Crystal	Space group	System	Functional	Remark	Result	measured
VS2	-	sheet	DFT (LDA)	-	lattice parameter a 3.090 angstrom; average nearest-neighbor distance 2.310 angstrom; thickness between the outermost atoms 2.933 angstrom	-
AuBiSn2O6	Pmm2	-	DFT (PBE)	doubtful	lattice parameter a 4.101 angstrom; unit-cell parameter b 8.716 angstrom; lattice constant c 4.046 angstrom	-
H₄V₂Zr	I4₁/a	-	DFT (PBE)	-	lattice parameter a 5.456 angstrom; lattice constant c 7.888 angstrom; theoretical density 5.577 g/cc; average nearest-neighbor distance 1.833 angstrom	-
BCr₃Hf₃	Fd-3m	-	DFT (PBE)	-	lattice parameter a 12.08 angstrom	-
ScPb2SbO6	P4/mmm	-	DFT (PBE)	-	lattice parameter a 5.785 angstrom; lattice constant c 4.118 angstrom; theoretical density 8.157 g/cc; average nearest-neighbor distance 2.181 angstrom; shortest Sb–X distance (X in the first shell) 1.970 angstrom; longest Sb–X distance (X = first-shell neighbor) 2.059 angstrom	-
AlInS₃	P6₃/mmc	-	DFT (PBE)	-	lattice parameter a 3.979 angstrom; lattice constant c 15.39 angstrom; theoretical density 3.745 g/cc; average nearest-neighbor distance 2.442 angstrom	-
Al₂Mo	P4/mmm	-0.75% biaxial strain in the (001) plane	DFT (PBE)	-	lattice parameter a 4.529 angstrom; lattice constant c 2.771 angstrom; theoretical density 4.379 g/cc; average nearest-neighbor distance 2.655 angstrom; shortest Mo–X distance (X in the first shell) 2.655 angstrom; longest Mo–X distance (X = first-shell neighbor) 2.771 angstrom	-
FeTeSe	Pmn21	+1.5% uniaxial strain along [010]	DFT (PBEsol)	-	lattice parameter a 3.683 angstrom; unit-cell parameter b 5.018 angstrom; lattice constant c 5.927 angstrom; theoretical density 7.955 g/cc; average nearest-neighbor distance 2.415 angstrom; shortest Fe–X distance (X in the first shell) 2.383 angstrom	-
CdGa₂GeN₄	I-4	-1.5% biaxial strain in the (001) plane	DFT (PBEsol)	-	lattice parameter a 4.523 angstrom; lattice constant c 9.394 angstrom; theoretical density 6.577 g/cc; average nearest-neighbor distance 1.934 angstrom; shortest Ge–X distance (X in the first shell) 1.878 angstrom; longest Ge–X distance (X = first-shell neighbor) 1.878 angstrom	-
In4Te2SeS	P3m1	-1.5% biaxial strain in the (0001) plane	PBE+D3(BJ)	-	lattice parameter a 4.070 angstrom; lattice constant c 17.01 angstrom; theoretical density 5.617 g/cc; average nearest-neighbor distance 2.706 angstrom; shortest Se–X distance (X in the first shell) 2.663 angstrom; longest Se–X distance (X = first-shell neighbor) 2.663 angstrom	-
NaIO2F2	Cmcm	-1.2% biaxial strain in the (010) plane	DFT (PBEsol)	-	lattice parameter a 6.995 angstrom; unit-cell parameter b 7.382 angstrom; lattice constant c 7.082 angstrom; theoretical density 3.993 g/cc; average nearest-neighbor distance 1.965 angstrom; shortest Na–X distance (X in the first shell) 2.302 angstrom	NaIO2F2 (Cmcm): a = 6.929, b = 7.274, c = 7.35 Å (293 K, diffraction, on the paper's own axes)
MgCu2SiSe4	Pmn21	-4.5% uniaxial strain along [100]	DFT (r2SCAN)	-	lattice parameter a 7.591 angstrom; unit-cell parameter b 6.920 angstrom; lattice constant c 6.572 angstrom; theoretical density 4.765 g/cc; average nearest-neighbor distance 2.348 angstrom; shortest Mg–X distance (X in the first shell) 2.544 angstrom	MgCu2SiSe4 (Pmn21): a = 7.953, b = 6.797, c = 6.507 Å (single crystal, 293 K, single-crystal X-ray diffraction, on the paper's own axes); unstrained MgCu2SiSe4 (orthorhombic, Pmn21): density 4.676 g/cm³ (single crystal, calculated from X-ray cell)
C₅Ge₂Si₄Sn₃	Cm	-	DFT (PBEsol)	-	lattice parameter a 13.25 angstrom; unit-cell parameter b 3.169 angstrom; lattice constant c 10.06 angstrom; theoretical density 5.301 g/cc; average nearest-neighbor distance 2.038 angstrom; β angle of the conventional unit cell 92.00 deg	-
Al₂N₅Sc₃	R-3m	-0.5% uniaxial strain along [0001]	DFT (PBEsol)	-	lattice parameter a 3.056 angstrom; lattice constant c 37.15 angstrom; theoretical density 4.292 g/cc; average nearest-neighbor distance 2.143 angstrom; shortest Al–X distance (X in the first shell) 2.087 angstrom; longest Al–X distance (X = first-shell neighbor) 2.108 angstrom	-
LaBiAl2O6	I-42m	-0.5% uniaxial strain along [001]	DFT (r2SCAN)	-	lattice parameter a 5.333 angstrom; lattice constant c 7.578 angstrom; theoretical density 7.670 g/cc; average nearest-neighbor distance 2.017 angstrom; shortest La–X distance (X in the first shell) 2.510 angstrom; longest La–X distance (X = first-shell neighbor) 2.854 angstrom	-
SnBi2Te4	I-4m2	at 2 GPa	DFT (PBE)	-	lattice parameter a 6.229 angstrom; lattice constant c 12.33 angstrom; theoretical density 7.270 g/cc; average nearest-neighbor distance 3.093 angstrom; shortest Bi–X distance (X in the first shell) 3.093 angstrom; longest Bi–X distance (X = first-shell neighbor) 3.151 angstrom	SnBi2Te4 (trigonal, R-3m) at ambient pressure: density 7.49 g/cm³ (calculated from lattice parameters)
Al₅Co	P2/m	-1% biaxial strain in the (001) plane	DFT (PBE)	-	lattice parameter a 4.712 angstrom; unit-cell parameter b 2.810 angstrom; lattice constant c 6.578 angstrom; theoretical density 3.696 g/cc; average nearest-neighbor distance 2.614 angstrom; shortest Co–X distance (X in the first shell) 2.559 angstrom	-
C₂Hf₂SiZr	P3m1	-2.4% biaxial strain in the (0001) plane	DFT (PBEsol)	-	lattice parameter a 3.204 angstrom; lattice constant c 9.443 angstrom; theoretical density 9.894 g/cc; average nearest-neighbor distance 2.332 angstrom; shortest Hf–X distance (X in the first shell) 2.209 angstrom; longest Hf–X distance (X = first-shell neighbor) 2.311 angstrom	-
Cd4S2SeTe	P3m1	P3m1 order with 40% unlike pairs	DFT (PBEsol)	-	lattice parameter a 4.266 angstrom; lattice constant c 14.02 angstrom; theoretical density 5.416 g/cc; average nearest-neighbor distance 2.568 angstrom	-
BaFe2C2O7	Cmcm	-	PBE+U	-	lattice parameter a 12.22 angstrom; unit-cell parameter b 8.862 angstrom; lattice constant c 6.377 angstrom	-
Cu₂InLaO₄	C2/m	-1% biaxial strain in the (001) plane	DFT (PBE)	-	lattice parameter a 11.57 angstrom; unit-cell parameter b 3.607 angstrom; lattice constant c 6.309 angstrom; theoretical density 5.683 g/cc; average nearest-neighbor distance 1.940 angstrom; shortest In–X distance (X in the first shell) 2.200 angstrom	-
Co₂InSc₆	Immm	-	DFT (PBE)	-	lattice parameter a 8.839 angstrom; unit-cell parameter b 8.885 angstrom; lattice constant c 9.348 angstrom	-
double perovskite Ba₂CaIrO₆	-	-	DFT (PBE)	not the ground state	lattice parameter a 8.449 angstrom; theoretical density 6.640 g/cc; average nearest-neighbor distance 2.190 angstrom; shortest Ca–X distance (X in the first shell) 2.276 angstrom; longest Ca–X distance (X = first-shell neighbor) 2.276 angstrom	a = 8.364 Å (298 K, diffraction)
F₆SiTl₂	Fm-3m	-	DFT (PBEsol)	-	lattice parameter a 8.410 angstrom; theoretical density 6.151 g/cc; average nearest-neighbor distance 1.993 angstrom; shortest F–X distance (X in the first shell) 1.705 angstrom; longest F–X distance (X = first-shell neighbor) 1.705 angstrom	a = 8.568 Å (cubic), density 5.72 g/cm³